First-principles data

Calculations on CaTa2O6 (P42/mnm) with HSE yield a calculated VBM–CBM gap of 3.98 eV. Experiment gives CaTa2O6 (phase not stated) a band gap of 4.0 eV.

Calculations on HfTi2N3 (P-3m1) with PET-OMat-S (machine-learned potential) yield a lowest optical-branch frequency at the BZ center (negative for an imaginary mode) of 127.2 cm⁻¹.

With HSEsol, we obtain for a neutral Y-on-Ta antisite in M'-YTaO4 (P2/c) (24-atom cell) a calculated largest Eg near the Fermi energy of 5.277 eV and a calculated electronic gap between occupied and empty levels of 0.296 eV. In the lab, YTaO4 (P2/c) shows an optical gap of 5.1 eV (at an unstated temperature, from absorption and luminescence, on a powder).

Calculations on a sheet of WSeTe (P63mc) (4-layer slab) with PET-MAD-S 1.6+D3(BJ) (machine-learned potential) yield a cleavage energy Ecl of 0.46 J m⁻².

Calculations on Sn5SiC6 (P31m) with GGA-PBEsol yield an enthalpy of formation of 0.60 eV atom⁻¹.

Calculations on SbGa2AlP4 (C2) with r²SCAN yield a DOS within ~0.4 eV of EF of 0.152 states/eV per atom.

With PBE+D3(BJ), we obtain for a sheet of 1T-PtSe2 (4-layer slab) (remark: doubtful) a vacuum work function of 4.66 eV.

Calculations on InP with GGA-PBEsol yield an average volume per atom of 25.3 Å^3/atom. Experiment gives InP (F-43m) a volume of 25.41 Å³/atom (diffraction).

Calculations on AuGaAl(110) surface (F-43m) (film thickness 6.5 Å) with GGA-PBE yield a calculated VBM–CBM gap of 0.00 eV.

Calculations on Li2MnCoAs2(001) surface (P-4m2) (film thickness 6.2 Å) with GGA-PBE (remark: doubtful) yield a surface energy per unit area of 0.34 J m⁻².

Calculations on a neutral Ni vacancy in ilmenite NiTiO3 (R-3) (40-atom cell) with GGA-PBEsol (remark: not the ground state) yield an average outward displacement of the defect's nearest neighbors of 0.116 angstrom and a displacement d_max of the most displaced host atom of 0.182 angstrom.

Calculations on a sheet of In4Se3S (C2/m) (2-layer slab) with r2SCAN+D3(BJ) yield an electron affinity of 4.39 eV.

Calculations on the (110) surface of BSbO4 (I41/amd) (4.4 Å film) with r²SCAN yield a calculated direct band gap of 2.090 eV.

With rev-vdW-DF2, we obtain for a sheet of Fe2SSe (P4mm) (1 layer) a DOS within ~0.2 eV of EF of 0.611 states/eV per atom.

With PBE0, we obtain for HfTiO4 (Pmc21) a calculated largest Eg near the Fermi energy of 5.069 eV and a calculated electronic gap between occupied and empty levels of 5.069 eV. Experimentally, HfTiO4 (orthorhombic, Pbcn) has an optical gap of 3.42 eV (film, as deposited, indirect allowed transition, XPS Hf:Ti 0.48:0.52, optical absorption).

Calculations on ZrSnS2Se2 (P2/m) with PET-OMat-S (machine-learned potential) (remark: doubtful: it includes the strain energy of another functional's geometry) yield an enthalpy of formation of -0.85 eV atom⁻¹.

With GGA-PBE, we obtain for a sheet of Pt4Se7Te (remark: doubtful) an electron affinity of 4.73 eV.

With r²SCAN, we obtain for a (010) film of Zr3RuW2Si3 (~12 Å thick ({10-10} of the parent hexagonal lattice)) a DOS within ~0.2 eV of EF of 0.687 states/eV per atom.

With optB88-vdW, we obtain for ZrO2(100) surface (P42/nmc) (film thickness 7.2 Å) an electron affinity of 2.92 eV. Experimentally, ZrO2 (phase not stated) has an electron affinity of 2.5 eV.

Calculations on V5B2Si (Fmmm) with r²SCAN yield an a of 8.142 angstrom, a lattice parameter b of 8.144 angstrom and a lattice parameter c of 10.71 angstrom.

With r²SCAN, we obtain for HfZrTi2O8(100) surface (I-4m2) (film thickness 3.4 Å) a calculated direct band gap of 3.728 eV.

Calculations on a sheet of Sb2Se3 (Pnma) (1 monolayer) with SCAN yield an electron affinity of 4.37 eV. In experiments on Sb2Se3 (Pnma), the electron affinity is 4.15 eV.

Calculations on In substituting for Ge (site 1 of 5) in Ge5SiN8 (Pm) (1 in 10) with GGA-PBEsol yield a substitution energy of 2.90 eV.

With GGA-PBE, we obtain for YTlBr4(010) surface (Cmmm) (film thickness 15.7 Å) (remark: doubtful: it includes the strain energy of another functional's geometry) a surface energy per unit area of 0.03 J m⁻².

Calculations on Sr2ZrTiO6(100) surface (I4/m) (film thickness 5.6 Å) with B3LYP yield a calculated direct band gap of 5.385 eV.

Calculations on a neutral Al vacancy in Sc3Al2N5 (R-3m) (40-atom cell, from the pure elements) with PET-OMat-S (machine-learned potential) yield a formation enthalpy of 7.53 eV.

With GGA-PBEsol, we obtain for GaP(110) surface (film thickness 11.5 Å) an electron affinity of 4.31 eV. When it is measured, the electron affinity is 3.45 eV (single crystal, (110) face, cleaved surface, approximate preliminary value, photoemission).

Calculations on neutral manganese on the palladium site in MnPd2Li (Fm-3m) (32 atoms per supercell, pure elements as reference) with GGA-PBEsol yield a formation enthalpy of 2.13 eV.

Calculations on substitutional manganese on the iron site (site 1 of 4) in Fe7Co4Ni3 (P4/mmm) (Mn doping level: 14.3%) with GGA-PBE yield an a of 2.784 angstrom, a lattice parameter c of 21.07 angstrom, an average of the 12 shortest interatomic distances from the doping site of 2.596 angstrom and an atomic volume change ΔΩ/Ω0 of 1.284 %.

Calculations on MgLiP(10-10) surface (P-62m) (film thickness 22.7 Å) with LAK yield a calculated VBM–CBM gap of 0.91 eV. As measured, bulk MgLiP (F-43m) has a band gap of 2.43 eV (optical).

Calculations on a sheet of Bi2Sb2SeTe5 (Pm) (3-layer slab) with r2SCAN+D3(BJ) (remark: doubtful) yield an electron affinity of 4.59 eV.

Calculations on Sc2Ta2GaAs (F222) with GGA-PBE yield a calculated VBM–CBM gap of 0.00 eV.